formula; symmetry; case; theory; remark; result; expt.
MgCd₂S₂Te (11-20); P3m1; d_slab = 6.4 Å; PBEsol+D3; -; E_vac − E_CBM 3.51 eV; -
anti-ReO3 copper nitride; -; copper-site manganese (Mn_Cu), on 1 of 24 sublattice sites; PBEsol+U; -; "total magnetization of the cell 4.056 μB; maximum local spin moment 3.988 μB"; -
PbCdOCl₂ (010); P2₁/c; d_slab = 6.0 Å; hybrid DFT (HSE06); -; computed direct band gap 4.728 eV; -
Ge2As2Te5; P-3m1; Cl substituting for Ge, 1 in 8; rev-vdW-DF2; -; energy of substitution 0.04 eV; -
Co3Se4O10Cl2; C2/m; In substituting for Co (site 1 of 2), 1 in 6; HISS; doubtful; computed maximum gap around the Fermi energy 2.402 eV; -
Rh₂ZnGe; P4/mmm; rhodium-site iridium (Ir_Rh), on 1 of 16 sublattice sites; DFT (r2SCAN); -; electronic DOS in a window of about ±0.4 eV centered on the Fermi energy 0.392 states/eV per atom; -
Sc₅Si₃; P6₃/mcm; scandium-site indium (In_Sc) (8-fold site), on 1 of 30 sublattice sites; DFT (r2SCAN); -; "unit cell dimension a 7.900 Å; unit cell dimension c 5.813 Å; ⟨dNN⟩ (dopant site, 8-fold coordination) 2.886 Å; relative change in volume per atom -0.032 %"; -
Ta₈Ru; I4/mmm; -; DFT (r2SCAN); -; formation energy per atom -0.14 eV atom⁻¹; -
In₂CoNiSb₂ (11-20); R3m; d_slab = 4.3 Å; hybrid DFT (HSE06); -; computed E_gap 0.00 eV; -
SrMg₂In₆; Immm; -; DFT (LDA); -; electronic DOS in a window of about ±0.4 eV centered on the Fermi energy 0.357 states/eV per atom; -
InGaSb₂; C222; -; DFT-PBEsol; -; electronic DOS in a window of about ±0.4 eV centered on the Fermi energy 0.402 states/eV per atom; -
BaPdTe; -; film with its surfaces parallel to the (110) planes, ≈11-Å-thick layer, indices in the ordered crystal's lattice basis; hybrid DFT (HSE06); -; computed direct band gap 1.113 eV; -
Hf₂CuSi₄ (001); Cmcm; d_slab = 7.3 Å; PET-OMAD-S (machine-learned potential); -; specific surface energy 1.91 J/m^2; -
Fe₂Co₃Ni₂ (11-20); R3m; d_slab = 3.7 Å; DFT-PBEsol; -; specific surface energy 2.76 J/m^2; -
HfTiMoPd; P4mm; neutral antisite hafnium on the palladium sublattice (Hf_Pd), 32-atom simulation cell, with respect to the elemental phases; DFT-PBEsol; -; defect formation energy 2.05 eV; -
CdAlSbSe; R3m; (11-20) surface, 10.8 Å film; DFT-PBEsol; -; specific surface energy 0.46 J/m^2; -
La₂Rh₃Zn; R-3m; neutral interstitial hydrogen (Hᵢ), 24-atom simulation cell; DFT (LDA); -; electronic DOS in a window of about ±0.4 eV centered on the Fermi energy 0.454 states/eV per atom; -
YSc2Ni3; P4/mmm; (110) surface, 6.8 Å film; optPBE-vdW; doubtful; electronic DOS in a window of about ±0.2 eV centered on the Fermi energy 0.776 states/eV per atom; -
BaIrPtGa₂ (100); P4/nmm; d_slab = 8.7 Å; hybrid DFT (HSE06); -; computed E_gap 0.00 eV; -
zinc metagermanate (ZnGeO₃); Pnma; zinc-site silicon (Si_Zn), on 1 of 8 sublattice sites; DFT-PBEsol; -; energy of substitution 1.65 eV; -
Pb₄AsI₅; C2/m; -; BLYP; -; min. optical phonon freq. at Γ (imag. as negative) -37.09 cm-1; -
chalcopyrite ZnGeAs2; I-42d; Ta substituting for Ge, 6.25% Ta; hybrid DFT (HSE06); -; "computed maximum gap around the Fermi energy 0.800 eV; computed occupied-unoccupied gap 0.800 eV; total magnetization of the cell 1 μB; maximum local spin moment 0.523 μB"; undoped ZnGeAs2 (I-42d): band gap = 1.15 eV
Li₃SmBi₂; P-3m1; -; DFT-PBEsol; -; formation energy per atom -0.70 eV atom⁻¹; -
CaIr₂Sn₂; Cmme; calcium-site strontium (Sr_Ca), on 1 of 6 sublattice sites; DFT-PBEsol; -; energy of substitution -0.07 eV; -
TiPt₃Si₃Ge; Pm; neutral antisite germanium on the silicon sublattice (Ge_Si) (next to 5 Pt, 2 Si and 1 Ti), 32-atom simulation cell; DFT (r2SCAN); -; electronic DOS in a window of about ±0.4 eV centered on the Fermi energy 0.457 states/eV per atom; -
Ba₃FeNb₂O₉; P-3m1; niobium-site molybdenum (Mo_Nb), on 1 of 6 sublattice sites; DFT (r2SCAN); doubtful; "unit cell dimension a 5.766 Å; unit cell dimension c 7.071 Å; ⟨dNN⟩ (dopant site, 6-fold coordination) 2.046 Å; relative change in volume per atom -0.802 %"; -
B₂NP (100); Pmn2₁; d_slab = 10.0 Å; MS0; -; E_vac − E_CBM 3.87 eV; -
Hf2IrRhCo2Ga2; P-4m2; -; DFT-PBEsol; -; "electronic DOS in a window of about ±0.4 eV centered on the Fermi energy 0.532 states/eV per atom; spin polarization around the Fermi energy 16.06 %; maximum local spin moment 0.872 μB; enthalpy of mixing ΔH_mix from the F-43m end members HfRhCoGa and HfIrCoGa -0.437 meV per atom"; -
Cd₃SeTe₂; C222; tellurium-site arsenic (As_Te) (site 2 of 3), doped with 25% arsenic; DFT (r2SCAN); -; "unit cell dimension a 6.283 Å; cell length b 19.49 Å; unit cell dimension c 6.216 Å; ⟨dNN⟩ (dopant site, 4-fold coordination) 2.623 Å; relative change in volume per atom -3.942 %"; -
PtCu3; I4/mmm; (100) surface, 5.6 Å film; MVS; -; electronic DOS in a window of about ±0.2 eV centered on the Fermi energy 0.303 states/eV per atom; -
HfGe6C7; Imm2; -; DFT-PBEsol; -; electron effective mass 0.38 m₀; -
NbO2; P21/c; (001) surface, 10.1 Å film; DFT-PBEsol; -; specific surface energy 1.01 J/m^2; -